At the HSE06 hybrid DFT level, Cr3NaO8 in C2/m shows a calculated band gap of 3.25 eV. At the r²SCANh level, Al18GaIn17P36 in Pm shows a calculated band gap of 2.36 eV. According to r²SCANh, Ba24Ge7O40C in I-4m2 has a calculated band gap of 4.64 eV. At the r²SCANh level, TaSc12Bi11O48 in C2 shows a calculated band gap of 2.61 eV. At the an optimally tuned hybrid with spin-orbit coupling level, Ca4ZnO5 in I4 shows a calculated band gap of 5.82 eV. At the r2SCAN meta-GGA level, Zr2CN in R-3m shows a calculated band gap of 0.00 eV. At the r²SCAN+rVV10 level, Li2ZrN2 (lithium zirconium nitride) in P-3m1 shows a calculated band gap of 2.11 eV. According to r2SCAN meta-GGA, Ga3Ni13Ge6 in P3121 has a calculated band gap of 0.00 eV. According to HSE06+D3, SnHg3O2F6 in P-3m1 has a calculated band gap of 3.34 eV. At the HSE06 hybrid DFT level, Y16C7BiS8 in P-1 shows a calculated band gap of 0.00 eV. At the HSE06 hybrid DFT level, BaSi4O9 in P321 shows a calculated band gap of 6.45 eV. At the GW (G₀W₀@r²SCAN) level, SnTi4Zr12Ba15O48 in R3m (start: r²SCAN) shows a calculated band gap of 4.33 eV. According to HSE06 hybrid DFT, Lu2Zr2O7 in C2/m has a calculated band gap of 5.82 eV. At the HSE06 hybrid DFT level, RuPb31Se32 in Fmm2 shows a calculated band gap of 0.42 eV. According to r²SCAN+rVV10, Nb4Sr5O15 in P-3m1 has a calculated band gap of 3.12 eV. Experiment gives Nb4Sr5O15 (P-3c1) a band gap of 4.04 eV (powder, diffuse reflectance onset). According to HSE06 hybrid DFT, Mg2CdS3 in Cmc21 has a calculated band gap of 3.75 eV. At the HSE06 hybrid DFT level, Gd2SiI2 in P-3m1 shows a calculated band gap of 0.49 eV. At the r²SCAN+rVV10 level, Te3SeO8 in P-1 shows a calculated band gap of 3.21 eV. At the GW (G₀W₀@r²SCAN) level, Ca5Sn2As6 in Pbam (start: r²SCAN) shows a calculated band gap of 1.01 eV. At the r²SCANh level, Ag16GaB15Se32 in I-4 shows a calculated band gap of 2.61 eV. According to HSE06 hybrid DFT, Ga2TeSe2 in I41md has a calculated band gap of 2.52 eV. At the HSE06 hybrid DFT level, orthorhombic perovskite BTO shows a calculated band gap of 3.88 eV. Experiment gives BaTiO3 (phase not stated) a band gap of 3.41 eV (polycrystal, thermal gap extrapolated to 0 K from high-temperature redox enthalpies, high-temperature equilibrium conductivity). At the G0W0 with spin-orbit coupling level, InBiO4 in P2/c shows a calculated band gap of 1.14 eV. According to HSE06 hybrid DFT, Bi2InO4F in P4/mmm has a calculated band gap of 2.49 eV. At the r2SCAN meta-GGA level, Hf2CaN3 in Pnma shows a calculated band gap of 0.00 eV. According to HSE06+D3, GaInAuCuTe4 in I-4 has a calculated band gap of 0.90 eV. At the HSE06 hybrid DFT level, NbS2ICl in P-1 shows a calculated band gap of 2.31 eV. At the r²SCANh level, In24Al7SbP32 in P-43m shows a calculated band gap of 0.94 eV. At the HSE06 hybrid DFT level, GaIn3N4 in Cm shows a calculated band gap of 1.01 eV. According to r²SCAN+rVV10, Ta16Cr15TeO88 in R3m has a calculated band gap of 2.19 eV. At the HSE06 with spin-orbit coupling level, Bi4As2S3 in P-3m1 shows a calculated band gap of 0.09 eV. At the r²SCAN+rVV10 level, Au (gold) (no spin) shows a calculated band gap of 0.00 eV. Experiment gives Au (Fm-3m) a band gap of 0 eV (a metal, no gap).